Calculated properties

compound, space group, system, experiment, method, remark, result
In2Ga3Al3P8, Pm, "Pb substituting for Al (site 2 of 3), 1 in 6", -, mBEEF, -, computed widest gap in the density of states around E_F 0.538 eV; computed occupied-unoccupied gap 0.000 eV
SnGe₇Se₈, #6, -, -, hybrid DFT (HSE06), -, computed widest gap in the density of states around E_F 1.293 eV; computed occupied-unoccupied gap 1.293 eV
gahnite (zinc aluminate), -, "Ni substitutional on Al (NiAl), 1 in 16", -, M05-2X, "doubtful: the run may have ended in a false, metastable or unconverged electronic or spin state", computed widest gap in the density of states around E_F 5.824 eV; computed occupied-unoccupied gap 0.000 eV
α-CaB2H8, Fddd, "neutral B vacancy, 44-atom cell", -, DD-RSH-CAM, -, computed widest gap in the density of states around E_F 5.573 eV; computed occupied-unoccupied gap 2.373 eV; total spin magnetic moment of the cell 1 μ_B; largest on-site spin moment 0.055 μ_B
CuZnF₅, #15, -, -, B3LYP, not the ground state, computed widest gap in the density of states around E_F 3.349 eV; computed occupied-unoccupied gap 2.237 eV; largest on-site spin moment 1.286 μ_B
GaS, R-3m, "Mo substituting for Ga, 1 in 14", "GaS (3-layer polytype, R-3m): band gap = 2.55 eV (film, room-temperature photoluminescence)", rVV10, -, computed widest gap in the density of states around E_F 0.350 eV; computed occupied-unoccupied gap 0.000 eV
CuTa₂O₆ (copper(II) tantalate), #71, "Al substitutional on Cu (AlCu) (site 2 of 2), 1 in 4", undoped CuTa2O6 (phase not stated): band gap = 2.4 eV, hybrid DFT (HSE06), doubtful, computed widest gap in the density of states around E_F 1.022 eV
Mo₄S₅Te₃, #6, "Bi substitutional on Te (BiTe) (site 1 of 3), 1 in 6", -, rVV10, "doubtful: the moment doesn't fit the electron count, so bands are partly filled on this k-mesh", computed widest gap in the density of states around E_F 0.300 eV; computed occupied-unoccupied gap 0.000 eV